Calculated properties

TaNbCu3Ru3 (P4mm); r2SCAN (remark: without LO-TO splitting); highest zone-center phonon frequency 243 cm-1
CsAlSe3 (Cc), biaxially strained by +0.8% in the (001) plane; PBEsol (remark: without LO-TO splitting); highest zone-center phonon frequency 396 cm-1
LaH2I (R-3m); rVV10 (remark: without LO-TO splitting); highest zone-center phonon frequency 1021 cm-1
Na2ThPbSeS3 (Pm); SevenNet-0 (machine-learned potential) (remark: without LO-TO splitting); highest zone-center phonon frequency 263 cm-1
Lu4SnC2Sb (P-6m2); PBEsol (remark: without LO-TO splitting); highest zone-center phonon frequency 506 cm-1
FeCoNi2 (P4/mmm), biaxially strained by -2% in the (001) plane; r2SCAN (remark: without LO-TO splitting); highest zone-center phonon frequency 310 cm-1
alpha-NiS (P63/mmc); HSEsol (remark: without LO-TO splitting); highest zone-center phonon frequency 295 cm-1; vs experimental value: NiS (R3m): highest zone-centre phonon 370 cm⁻¹ (Raman)
TaPt2 (Immm), P = 6 GPa; r2SCAN (remark: without LO-TO splitting); highest zone-center phonon frequency 179 cm-1